1. GaInZnO4 (space group R3m), Au at the In position, ordered approximant, net defect charge +2 e: PBEsol (remark: its small supercell probably lowers the symmetry) Au–O distance to the 5 nearest O neighbors 2.03 Å, longitudinal force constant Φ_L(Au–O) for the 5 O atoms nearest to Au 11.3 eV/Å², Au–O distance (6th nearest O atom) 2.04 Å, Au–O stretching force constant for the 6th nearest O atom 10.8 eV/Å²
2. the gas-phase protolysis SiH(CH3)3 + HCOOH → Si(CH3)3(OCHO) + H2: transition-state theory with Eckart tunneling on ωB97M-V//ωB97X-D3(BJ) (remark: this method missed its lab check on rates) log₁₀ reaction probability per collision (100 °C, high-pressure limit) -21.3, log₁₀ reaction probability per collision (200 °C, high-pressure limit) -17.9, log₁₀ reaction probability per collision (300 °C, high-pressure limit) -15.7, log₁₀ reaction probability per collision (400 °C, high-pressure limit) -14.1
3. Li7Ge2 (space group Cmmm), c < a < b setting: r²SCAN cell parameter a 9.160 Å, unit cell dimension b 13.175 Å, unit-cell parameter c 4.479 Å [measured: a = 9.24, b = 13.21, c = 4.63 Å (on the paper's own axes)]
4. gaseous CuC5F3H9O5P in the saturated vapor over solid Cu4(C3H9O3P)4(O2CCF3)4 (C3H9O3P has SMILES COP(OC)OC), molecular solid, space group P-1, 2 f.u. per primitive cell, ordered approximation to the disordered crystal: r²SCAN-D4//rev-vdW-DF2 (remark: the same calculation in rev-vdW-DF2 missed its lab check on differences between like compounds; melting and decomposition are ignored; this method overstates metal-organics' vapor pressures, on average over tenfold; a very soft mode may overstate the entropy and pressure) molar fraction at a saturation vapour pressure of 1 Torr 0.80
5. one adsorbed Si atom on an Ti(0001) substrate: transition-state theory on r²SCAN+rVV10 with PBEsol's prefactor (remark: this method missed its lab check on barriers; the prefactor is assumed, and may be tenfold off) adatom-surface atom exchange rate per path at 25 °C 3.4e-06 s⁻¹, adatom-surface atom exchange rate per path at 100 °C 0.016 s⁻¹, adatom-surface atom exchange rate per path at 250 °C 240 s⁻¹, adatom-surface atom exchange rate per path at 400 °C 50000 s⁻¹
6. reaction HMe-amd* → Me-amd* + H* on Al-terminated θ-CuAl2(001), HMe-amd: N,N'-dimethylacetamidine, Me-amd: N,N'-dimethylacetamidinate: rev-vdW-DF2 (remark: not checked against measurements) ΔE_rxn (species adsorbed separately) -0.14 eV
7. thermal ALD of RuAl on Al-terminated RuAl(100) from Ru(tmm)(CO)3, then AlH3(N(CH3)3), doses: 10 Pa for 2 s then 100 Pa for 10 s, with 5 s purges, tmm: trimethylenemethane: a mean-field microkinetic model on rev-vdW-DF2 (worse than guessing on published processes) (remark: this model missed its lab check; growth from the precursor alone may be false; the model has no sink for the precursor's carbon, so any that stays limits growth; some by-products' volatility is assumed; the cycles deposit an excess of the co-reactant's metal, with solid Al2O3 favoured; the co-reactant alone keeps depositing its own metal) net Al loading per cycle at T = 200 °C 14 atoms/nm², net Ru loading per cycle at T = 200 °C 0.00 atoms/nm², net Al loading per cycle at T = 300 °C 2600 atoms/nm², net Ru loading per cycle at T = 300 °C 0.0080 atoms/nm²
8. freestanding HfO2 membrane with (001) faces and 6 cation layers, derived from the monoclinic P21/c polymorph, 2×1 cell, bare, doped with 2 Y for Hf and 1 O vacancy per 53 Å² cell, dopants in the second cation layer: r²SCAN+rVV10 (remark: not checked against measurements; includes a move of the O vacancy to the surface; the k-mesh can miss a band edge) ionization energy of the surface near the dopants 6.29 eV, IP (far surface) 7.41 eV, electron affinity of the surface near the dopants 2.76 eV, χ (surface far from the dopants) 3.88 eV, calculated E_gap (counting any surface states) 3.5 eV
9. one hydrogen atom introduced into the amorphous Ta4N5 structure, mean of the supercells, without zero-point correction: r²SCAN (remark: not checked against measurements; a learned potential made the glass) dissolution energy per atom from gaseous H2 at the most stable site -0.35 eV
10. 4H-SiC, Cr at the Si position, 4H polytype, charge -2, spin 2, on the quasi-cubic site of Si, about C3v symmetry, nucleus: Si with 4 C at 1.83 to 1.92 Å, 3.09 Å from the atom with the most spin, mean of 3 alike: r²SCAN on HSE06 geometries local spin population from Voronoi analysis 0.034 electrons
11. AlN(0001) with every outermost Al atom capped, 75% by NH2 and 25% by NH3, reaction N-H* + HfI4 → N-HfI3* + HI, 1.00 nm² periodic slab model: r²SCAN+rVV10 (remark: this method missed its lab check on barriers; the polar slab has an unscreened field) activation barrier relative to the adsorbed state 0.50 eV, TS energy relative to separated reactants -1.19 eV
12. gaseous RhF2(OH), name: difluoro(hydroxo)rhodium: ωB97M-V//ωB97X-D3(BJ) S–T gap E_singlet − E_triplet (without ZPVE) 0.18 eV
13. a-In–Ga–Zn–O with cation ratio In:Ga:Zn = 3:1:2, O atom (bonded to 1 In, 1 Ga and 2 Zn at 1.87 to 2.20 Å) (the lower in coupling of 2 such), undefected host, quenched structure no. 6: HSE06 on r²SCAN geometries (remark: such values missed their lab check; a learned potential made the glass) ¹⁷O quadrupole coupling C_Q (eQV_zz/h) -2.20 MHz
14. isolated neutral Ti–Ti diatomic system, classical trajectories on the repulsive branch of the lowest potential curve found, at the stated c.m. energy: scalar-relativistic MP2 (remark: not checked against measurements; less sure, as one determinant describes the pair poorly; far from CCSD(T), as second order isn't enough) momentum transfer cross-section σ_mt at a collision energy of 100 eV 3.04 Å², momentum transfer cross-section σ_mt at a collision energy of 300 eV 1.83 Å², momentum transfer cross-section σ_mt at a collision energy of 1000 eV 0.972 Å², momentum transfer cross-section σ_mt at a collision energy of 3000 eV 0.460 Å²
15. H* on clean Ru(0001), θ = 0.99 nm⁻²: r²SCAN+rVV10 (remark: this method missed its lab check) adsorbate binding energy E_b (more negative = stronger binding) -3.05 eV, binding energy relative to ½ H2 (negative = more stable than ½ H2) -0.71 eV
16. cyclo[CH2CH2CH2CHCH]* on Ru/Si-terminated CsCl-type RuSi(110): optB88-vdW//rev-vdW-DF2 (remark: the same calculation in rev-vdW-DF2 missed its lab check on binding energies) Gibbs adsorption energy within the harmonic approximation at 200 °C and 10 Pa 0.32 eV, Gibbs adsorption energy within the harmonic approximation at 300 °C and 10 Pa 0.60 eV, Gibbs adsorption energy within the harmonic approximation at 400 °C and 10 Pa 0.87 eV
17. N_O defect in a-In-Ga-Zn-O with a cation ratio of In:Ga:Zn = 1:3:2, on O site, pre-defect bond distances to Ga/In/In = 1.87/2.07/2.07 Å, E_C − E_F = 0, w.r.t. ½N2 and ½O2: r²SCAN (remark: a learned potential made the glass; not checked against measurements, and a related check on crystals missed; one site in one model) defect formation energy, q = -1 4.18 eV
18. gaseous Ag(O2CH), name: (formato)silver: ωB97M-V//ωB97X-D3(BJ) 2S+1 (ground state) 1
19. diamond cubic Si (space group Fd-3m), B on Si's site next to Sb on Si's site, charge 0, atom: B with 3 Si at 2.07 to 2.08 Å and 1 Sb at 2.31 Å, part of the defect: PBEsol ΔSCF on r²SCAN geometries (remark: such values missed their lab check, which had only other elements; one k-point can split like atoms by about 0.3 eV) ΔE_B(B 1s) relative to B_Si (q = -1) 0.65 eV
20. O⁺ fragment ion production via e⁻ + VOF2 → VF2 + O⁺ + 2e⁻ in the gas phase: B2GP-PLYP-D3(BJ)//ωB97X-D3(BJ) (remark: not checked against measurements) thermochemical threshold at 0 K 19.72 eV
21. C2H2* + O* → CHC* + OH* on Mo(110): harmonic transition-state theory on RPBE//rev-vdW-DF2 lg(k_f/s⁻¹) at 200 °C, site-normalised, unit coverages -4.8, lg(k_f/s⁻¹) at 300 °C, site-normalised, unit coverages -1.7, lg(k_f/s⁻¹) at 400 °C, site-normalised, unit coverages 0.5, log10(k_rev/s⁻¹) at 300 °C, per site at unit coverages 8.0
22. gas-phase silylation Ni(CH2CHCH2)Cp + SiH2Cl2 → Ni(SiHCl2)Cp + CH3CHCH2: transition-state theory with Eckart tunneling on ωB97M-V//ωB97X-D3(BJ) (remark: not checked against measurements; part of the path wasn't followed, so the barrier may be higher) log10(k_∞/cm³ molecule⁻¹ s⁻¹) at 100 °C -22.8, log10(k_∞/cm³ molecule⁻¹ s⁻¹) at 200 °C -21.1, log10(k_∞/cm³ molecule⁻¹ s⁻¹) at 300 °C -20.0, log10(k_∞/cm³ molecule⁻¹ s⁻¹) at 400 °C -19.2
23. Ruddlesden-Popper Ca3Zr2O7, (001) film at +2% biaxial strain, space group Cmc21: DD-PBE0 on r²SCAN+rVV10 geometries (remark: not checked against measurements) calculated E_gap 6.1 eV
24. InP, B at the P position, 1E20 defects/cc, defect charge -2, free-carrier scattering off: PBEsol (partly with r²SCAN force constants) + T-matrix and Boltzmann transport (remark: the same calculation in r2SCAN missed its lab check on dopants that give free carriers; the defect's scattering is probably a little low) lattice thermal conductivity κ_L at 300 K for a boundary mean free path of 20 nm 3.72 W/m-K, lattice thermal conductivity κ_L at 300 K for a boundary mean free path of 100 nm 8.49 W/m-K, lattice thermal conductivity κ_L at 300 K for a boundary mean free path of 1000 nm 18.7 W/m-K